Calculated properties

compound & symmetry & case & functional & remark & result & experiment \\
\hline
triclinic MgCd$_5$HgTe$_7$ & P1 & neutral Hg antisite on the Cd site (site 2 of 5), 28-atom cell, chemical potentials of the pure elements & DFT (r2SCAN) & - & E$_f$ 0.8 eV & - \\
Ag2RuBr6 & R-3 & sheet, 1 layer & rVV10 & - & mean distance to the closest neighbouring atom 2.608 angstrom; height difference Δz between the highest and lowest atoms 2.953 angstrom; a-axis length 6.948 angstrom & - \\
ReMo$_3$S$_6$Se$_2$ & Pmm2 & neutral vacant S site (VS) (next to 2 Mo and 1 Re), 24-atom supercell, referenced to the pure elements & PET-OMat-S (machine-learned potential) & doubtful: it includes the strain energy of another functional's geometry & E$_f$ 1.9 eV & - \\
monoclinic Rh$_3$Ni$_2$CuAl$_6$ & C2/m & Pd incorporated on the Rh sublattice (site 1 of 2), on 1 of 9 sublattice sites & DFT (r2SCAN) & - & density of electronic states g(E) within roughly 0.4 eV on either side of the Fermi level 0.423 states/eV per atom & - \\
monoclinic CuSn$_2$GaO$_4$ & C2/m & - & DFT (PBEsol) & - & directionally averaged hole effective mass (harmonic mean) 0.996 m0; G$_H$ 43.21 GPa; isotropic Young's modulus in the Voigt–Reuss–Hill (VRH) scheme 107.6 GPa; Poisson's ratio from the Hill-averaged bulk and shear moduli 0.245; longitudinal sound speed in the polycrystalline material 4.425 km s⁻¹ & - \\
monoclinic LaCu$_2$F$_6$ (110) & C2/m & slab thickness = 11.1 Å & DFT (PBEsol) & - & magnetization M 0.1 μ_B/atom & - \\
tetragonal TaNb$_2$O$_6$ (001) & P4$_2$/mnm & slab thickness = 13.1 Å & DFT (r2SCAN) & - & density of electronic states g(E) within roughly 0.2 eV on either side of the Fermi level 0.366 states/eV per atom & - \\
orthorhombic CaNi$_2$P$_4$ (010) & Fddd & slab thickness = 4.6 Å & HISS & doubtful & density of electronic states g(E) within roughly 0.2 eV on either side of the Fermi level 0.297 states/eV per atom & - \\
Y2Pt3PdGa4 & C222 & Al substituting for Ga (site 2 of 3), 1 in 12 & hybrid DFT (HSE06) & - & density of electronic states g(E) within roughly 0.4 eV on either side of the Fermi level 0.423 states/eV per atom & - \\
monoclinic InGaS$_2$Se & Cm & - & hybrid DFT (HSE06) & - & calculated largest eigenvalue gap in the neighborhood of the Fermi level 1.335 eV; calculated energy gap between occupied and unoccupied states 1.335 eV & - \\
hexagonal Li$_2$ZnSi & P6$_3$/mmc & - & DFT (PBEsol) & - & density of electronic states g(E) within roughly 0.2 eV on either side of the Fermi level 0.088 states/eV per atom & - \\
hexagonal AuCu$_6$Sn$_5$ & P$\bar{6}$m2 & - & hybrid DFT (HSE06) & - & density of electronic states g(E) within roughly 0.4 eV on either side of the Fermi level 0.303 states/eV per atom & - \\
monoclinic Hg$_2$Zn$_3$Te$_5$ (010) & Cm & slab thickness = 4.4 Å & DFT (r2SCAN) & - & electron affinity 3.4 eV & - \\
orthorhombic K$_2$Ag$_2$ZrS$_4$ & C222 & - & DFT (PBEsol) & - & cell volume per atom 25 Å3/atom & - \\
monoclinic TiSnS$_3$Se & Pm & - & r²SCAN+D3(BJ) & - & effective mass of electrons 0.97 m0 & - \\
trigonal MgAuP (11$\bar{2}$0) & P3m1 & slab thickness = 4.1 Å & MACE-MPA-0 (machine-learned potential) & - & surface energy σ 0.5 J/m2 & - \\
tetragonal RhCo$_5$Pt$_2$ & I4/mmm & neutral Rh antisite on the Co site (next to 8 Co and 4 Pt), 32-atom supercell & DFT (r2SCAN) & - & density of electronic states g(E) within roughly 0.4 eV on either side of the Fermi level 0.865 states/eV per atom; near-E$_F$ spin polarization -65.59 %; total spin magnetic moment of the cell 46.89 μ_B; maximum spin magnetic moment on a single atom 2.182 μ_B & - \\
Sr2PbO4-type Cd$_2$SnO$_4$ & - & Ag incorporated on the Cd sublattice, on 1 of 8 sublattice sites & MS0 & - & calculated largest eigenvalue gap in the neighborhood of the Fermi level 0.614 eV; calculated energy gap between occupied and unoccupied states 0.614 eV & - \\
tetragonal CaAg$_3$In (100) & I4mm & slab thickness = 8.2 Å & rev-vdW-DF2 & - & work function 3.9 eV & - \\
hawleyite (CdS) & - & Si incorporated on the Cd sublattice, on 1 of 16 sublattice sites & r²SCAN+rVV10 & - & substitutional energy 2.8 eV & - \\
Mn$_2$AlB$_2$ MAB phase & Cmmm & - & DFT (PBEsol) & - & cell volume per atom 9 Å3/atom & volume 9.35 Å³/atom (diffraction) \\
rhombohedral Lu$_6$TeO$_{12}$ & R$\bar{3}$ & - & rev-vdW-DF2 & - & formation enthalpy -3.3 eV atom⁻¹ & - \\
Mn6Fe6Pt2CoNi & I4mm & - & DFT (PBEsol) & doubtful & cell volume per atom 11 Å3/atom & - \\
monoclinic MgHgZnTe$_3$ & Cm & - & DFT (PBEsol) & - & softest optical mode frequency at q = 0 (negative if unstable) 30.13 cm-1 & - \\